formula; space group; case; functional; result; experiment
PdPS; Pbcn; -; HSE06+D3; "lattice parameter a 13.64 angstrom; lattice parameter b 5.646 angstrom; length of lattice vector c 5.667 angstrom; ρ 5.156 g/cm^3; mean nearest-neighbor separation 2.160 angstrom; mean interlayer spacing ⟨d⟩ 6.822 angstrom"; a = 13.304, b = 5.678, c = 5.693 Å (on the paper's own axes), density = 5.23 g/cm³ (PdPS type, 298 K, X-ray density)
tungsten molybdenum sulfide (WMo2S6); No. 8; -; HSE06+D3(BJ); "calculated max. energy gap near EF 1.361 eV; calculated occupied-unoccupied gap 1.361 eV"; -
ordered GaP0.5As0.5(0 1 0); No. 11; 9.8 Å thick film; MS-B86bl; electron affinity χ 4.0 eV; -
LaIr2SnSb; P4/nmm; (100) surface, 6.6 Å film; DFT-HSE06; work function φ 4.0 eV; -